Computed values

[DFT-HSE06] RaCrS₂, (001) surface slab, around 9 Å in thickness, indices relative to the ordered structure's axes, outermost S exchanged for Se (remark: doubtful): conduction band minimum below the vacuum level = 3.09 eV
[r²SCAN+D3(BJ)-ATM] HfMoO4 in Cmmm, neutral Hf vacancy, 24-atom cell (remark: doubtful: the average over energy may be far from the value at the Fermi level itself, and can even change the other way): density of states within about 0.4 eV of the Fermi energy = 0.139 states/eV per atom
[WC] Ta₄PtNi in P4/mcc, (101) surface plane, 7.8 Å thick: work function Φ = 3.95 eV
[DFT-r2SCAN] Cu3Au-type Pt₃Sn, (311) surface plane, 7.2 Å thick: nearest-neighbor distance averaged over all atoms = 2.669 Å, geometric slab thickness excluding atomic radii = 6.019 Å, shortest interatomic distance = 2.638 Å
[vdW-DF3-opt1] Hf₂ZnC in Cmcm (remark: doubtful: it includes the strain energy of another functional's geometry): E_f = -0.68 eV per atom
[DFT-r2SCAN] Ca₃Ir₄Ge₄ in I4̄3m: lattice constant a = 7.582 Å; vs experimental value: a = 7.582 Å (diffraction)
[DFT-r2SCAN] CuNi5In2 in Amm2: reflectivity at 589 nm = 60.11 %, optical constant n at 589 nm = 2.298, extinction coefficient at 589 nm = 3.488, optical constant n at 193 nm = 1.400, extinction coefficient at 193 nm = 1.899
[WC] RhGeO4 in Cmmm, (010) surface, 12.6 Å film (remark: doubtful: it includes the strain energy of another functional's geometry): specific surface energy = 1.45 J m-2
[DFT-PBEsol] Ta3Mo5 in Im-3m, neutral Ta-on-Mo antisite (next to 8 Mo), 32-atom cell, Mo-rich: formation enthalpy = 0.04 eV
[DFT-r2SCAN] Cu₂Al₂S₃Se in C2, Mn replacing Cu, 1 in every 8 substituted (remark: doubtful: the moment doesn't fit the electron count, so bands are partly filled on this k-mesh): net μ_spin per cell = 4.111 Bohr magnetons, maximum spin magnetic moment on a single atom = 3.789 Bohr magnetons
[DFT-PBEsol] Ba₂Mg₄Sn₃Sb in P4̄m2, Bi replacing Sb, 1 in every 4 substituted (remark: doubtful): density of states within about 0.4 eV of the Fermi energy = 0.232 states/eV per atom
[DFT-PBEsol] Sc₂Cr₂CSi₂ in C2/m, (100) surface plane, 12.7 Å thick: specific surface energy = 2.81 J m-2